[r²SCAN] Ba2P [No. 58]: volume = 46.4 Å³ per atom
[HISS+SOC] Ag2ZnGeTe4 [No. 82]: volume = 30.4 Å³ per atom
[HSE] Zr3TaN [Pm-3m]: volume = 18.0 Å³ per atom
[rVV10] I8BrCl3 [No. 1]: volume = 37.8 Å³ per atom
[r²SCAN] InAl3P3Sb [P3m1]: volume = 23.9 Å³ per atom
[PET-OMat-S (machine-learned potential)] Pt3Ni2Cd [No. 123]: volume = 14.7 Å³ per atom
[HSE] hexagonal zirconium monoxide: volume = 12.7 Å³ per atom; vs experimental value: ZrO (Fm-3m): volume = 12.33 Å³/atom (diffraction)
[r²SCAN] LaWN3 (lanthanum tungsten nitride) [No. 11]: volume = 16.8 Å³ per atom
[r²SCAN] TiS (titanium monosulfide) [No. 187]: volume = 14.8 Å³ per atom; vs experimental value: TiS (R-3m): volume = 14.86 Å³/atom (diffraction)
[HSE06+D3(BJ)] Cu2Si2S3O3 [No. 25] (remark: doubtful): volume = 15.5 Å³ per atom
[LDA] ZnIn2Se4 (zinc indium selenide) [No. 111], -1% biaxial strain in the (001) plane: volume = 25.4 Å³ per atom; vs experimental value: unstrained ZnIn2Se4 (I-4): volume = 26.60 Å³/atom (diffraction)
[GGA-PBEsol] Cs2PtCl2Br2 [Pmm2]: volume = 38.1 Å³ per atom
[PET-OMat-S (machine-learned potential)] Na2GeBr2Cl2 [No. 65]: volume = 28.1 Å³ per atom
[GGA-PBEsol] Tl2MgGeS4 [I-42m]: volume = 23.4 Å³ per atom
[PET-OMAD-S+D3(BJ) (machine-learned potential)] BiSb3Te6 [Cm]: volume = 30.6 Å³ per atom
[TPSS] Ti3Ta3Al2C4 [No. 156]: volume = 12.9 Å³ per atom
[GGA-PBEsol] YTiGe [P4/nmm]: volume = 20.3 Å³ per atom; vs experimental value: volume = 20.85 Å³/atom (diffraction)
[optB88-vdW] InBN2 [P-4m2]: volume = 10.2 Å³ per atom
[GGA-PBEsol] Rb2TaSCl5 [No. 107]: volume = 27.8 Å³ per atom
[r²SCAN] YAg2Si2 [No. 69]: volume = 18.4 Å³ per atom
[LDA] Cs2SeF2Cl4 [No. 139], +0.75% uniaxial strain along [110]: volume = 24.1 Å³ per atom
[r²SCAN] Li2TiN2 [No. 164], +1.2% uniaxial strain along [1-100]: volume = 8.8 Å³ per atom
[PET-MAD-S 1.6 (machine-learned potential)] MgZr2Ge [No. 123]: volume = 19.6 Å³ per atom
[r2SCAN+SOC] ordered BaSrZn0.5Cd0.5 [No. 38]: volume = 42.2 Å³ per atom